Simulation summary

Task: estimate the r²SCAN result for an aluminum-for-silicon substitution (site 2 of 3) in ordered Sn$_{0.3}$Ge$_{0.4}$Si$_{0.3}$ (Cm) (1/9 substitution).
Answer: unit-cell parameter a 13.75 Å, unit-cell parameter b 4.155 Å, c-axis length 10.18 Å, average of the 4 shortest interatomic distances from the doping site 2.579 Å and ΔV/V (per-atom volumes) 0.598 %

Task: estimate the GGA-PBE result for ordered TiSi$_{0.875}$Ge$_{0.125}$ (P2/m).
Answer: unit-cell parameter a 4.240 Å, unit-cell parameter b 7.313 Å and c-axis length 7.638 Å

Q: What does GGA-PBE give for a chlorine-for-oxygen substitution in magnesium oxide (Fm$\bar{3}$m) (1/27 substitution)?
A: The unit-cell parameter a is 4.310 Å, the average of the 6 shortest interatomic distances from the doping site is 2.371 Å and the ΔV/V (per-atom volumes) is 4.560 %.

Task: estimate the r²SCAN result for a nitrogen-for-oxygen substitution in scheelite strontium tungstate (1/16 substitution).
Answer: unit-cell parameter a 5.444 Å, c-axis length 11.98 Å, mean dopant–nearest-neighbour distance 1.854 Å and ΔV/V (per-atom volumes) 0.813 %

Q: What does GGA-PBEsol give for YAlO3 (Pnma)?
A: The unit-cell parameter a is 5.335 Å, the unit-cell parameter b is 7.369 Å, the c-axis length is 5.164 Å, the D$_{calc}$ is 5.362 g/cm3, the average nearest-neighbor distance is 1.972 Å and the minimum interatomic distance is 1.901 Å.
In experiments on YAlO3 (Pnma), a = 3.68 Å (perovskite, cubic or pseudocubic cell, on the paper's own axes) and the density is 5.35 g/cm³ (perovskite, from unit-cell volume).

Task: estimate the r²SCAN result for a germanium-for-aluminum substitution in 211 MAX phase Nb$_{2}$AlC (1/8 substitution).
Answer: unit-cell parameter a 3.111 Å, c-axis length 13.84 Å, average of the 12 shortest interatomic distances from the doping site 2.972 Å and ΔV/V (per-atom volumes) -0.221 %

Q: What does GGA-PBEsol give for a zinc-for-gallium substitution (site 2 of 5) in Ga$_{5}$AlAs$_{6}$ (P3m1) (1/15 substitution)?
A: The unit-cell parameter a is 4.000 Å, the c-axis length is 19.85 Å, the average of the 4 shortest interatomic distances from the doping site is 2.429 Å and the ΔV/V (per-atom volumes) is -0.340 %.

Q: What does GGA-PBE give for scheelite-type yttrium orthovanadate (I4$_{1}$/a)?
A: The unit-cell parameter a is 5.064 Å, the c-axis length is 11.31 Å, the D$_{calc}$ is 4.668 g/cm3, the average nearest-neighbor distance is 1.842 Å and the minimum interatomic distance is 1.736 Å.
As measured, YVO4 (I41/a) has a = 5.032, c = 11.233 Å (powder, synchrotron X-ray diffraction). As measured, YVO4 (I41/amd) has a density of 4.22 g/cm³ (298 K).

Q: What does r²SCAN give for Ru$_{4}$Cu$_{3}$Al$_{3}$ (C2/m)?
A: The unit-cell parameter a is 14.91 Å, the unit-cell parameter b is 2.973 Å, the c-axis length is 5.969 Å, the D$_{calc}$ is 8.674 g/cm3, the average nearest-neighbor distance is 2.511 Å and the ∠(a, c) of the conventional cell is 102.1 deg.

Task: estimate the GGA-PBEsol result for a chlorine-for-carbon substitution (next to 6 Ti) in TiVRuC (P$\bar{3}$m1) (1/8 substitution).
Answer: unit-cell parameter a 2.913 Å, c-axis length 13.01 Å, average of the 6 shortest interatomic distances from the doping site 2.238 Å and ΔV/V (per-atom volumes) 2.323 %

Q: What does GGA-PBEsol give for a nitrogen-for-carbon substitution (site 2 of 3) in Ta$_{2}$Si$_{3}$C$_{5}$ (I$\bar{4}$m2) (20% N-doped)?
A: The unit-cell parameter a is 3.118 Å, the c-axis length is 23.88 Å, the average of the 4 shortest interatomic distances from the doping site is 2.020 Å and the ΔV/V (per-atom volumes) is -2.096 %.

Task: estimate the GGA-PBEsol result for a germanium-for-antimony substitution in CuPt-ordered InAs$_{0.5}$Sb$_{0.5}$ (R3m) (1/7 substitution).
Answer: unit-cell parameter a 4.419 Å, c-axis length 21.92 Å, average of the 4 shortest interatomic distances from the doping site 2.603 Å and ΔV/V (per-atom volumes) -1.621 %